Computed values

In experiments on the (111) surface of SrF2 (Fm-3m), the surface energy is 0.42 J/m² (single crystal, (111) face, cleavage). When the (111) surface of cubic SrF2 [Fm-3m] (6.7 Å film) is calculated with PBEsol+D3(BJ), the surface formation energy is 0.7 J/m². We ran PBE+D3(BJ) on the matlockite-type BaFI(100) surface (9.2 Å film) and found that its CBM depth below vacuum is 1.5 eV. We ran PW91 on the (11-20) surface of GeSiCSn [P3m1] (7.5 Å film) and found that its calculated bandgap energy is 0.2 eV. When ordered Sn0.5Ge0.5S [Pmc2_1] is calculated with rev-vdW-DF2, the average electron effective mass is 0.31 m₀. We ran EAM (force field) on the Fe-W-Co-Ni compound FeWCoNi [Cmme] (remark: doubtful: it relaxed to a cell whose proportions differ from the given one's by over 8%) and found that its Voigt–Reuss–Hill shear modulus is 47.28 GPa, its Hill-averaged Young's modulus is 130.8 GPa and its Γ-point frequency of the computational cell's topmost phonon branch is 305.7 cm⁻¹. We ran DFT-PBEsol on the (100) surface of K-Sr-Bi compound K5Sr2Bi3 [I4/mmm] (11.5 Å film) (remark: doubtful: the gap is so narrow that the bands may be crossed or inverted) and found that its calculated bandgap energy is 0.1 eV. Experiment gives As (R-3m) a work function of 4.79 eV (photoelectric). When a sheet of orthorhombic arsenic (4 layers) is calculated with PBE+D3(BJ), the WF is 4.2 eV. In experiments on Y2C (R-3m), the work function is 2.9 eV (polycrystal, photoelectron spectroscopy). We ran DFT-r2SCAN on the diyttrium carbide electride(11-20) surface (7.1 Å film) and found that its WF is 2.8 eV. When the CsCl-type RuTi(110) surface (4.3 Å film) is calculated with DFT-PBEsol, the N(E) within ~0.2 eV of E_F is 0.752 states/eV per atom. We ran DFT-PBEsol on the lithium thiophosphate(100) surface [I-42m] (8.3 Å film) and found that its VBM depth below vacuum is 5.8 eV. When NaCu4S3O [P3m1] is calculated with WC, the N(E) within ~0.4 eV of E_F is 0.288 states/eV per atom. When a (100) film of Mg2Ge3O8 (about 10 Å thick (on the ordered crystal's own axes), with Zn for the outermost Mg) is calculated with DFT (LDA), the CBM depth below vacuum is 4.0 eV. We ran DFT-PBE on N replacing O (site 1 of 2) in titanium oxide Ti3O [P-31c] (1 in 12) and found that its calculated HOMO-LUMO gap is 0.000 eV. We ran PBE+D3(BJ) on ZnI2O6 [P3] (remark: doubtful) and found that its cell parameter along the c axis is 4.728 Å, its mean distance to the closest neighbouring atom is 1.877 Å and its average interlayer spacing is 4.728 Å. We ran DFT-PBEsol on the (010) surface of lead cadmium selenide Pb3Cd2Se5 [C2/m] (12.0 Å film) and found that its CBM depth below vacuum is 3.8 eV. When the (110) surface of W [Im-3m] (9.0 Å film) is calculated with DFT-PBE, the mean distance to the closest neighbouring atom is 2.695 Å, the geometric slab thickness excluding atomic radii is 6.609 Å and the shortest interatomic contact is 2.695 Å.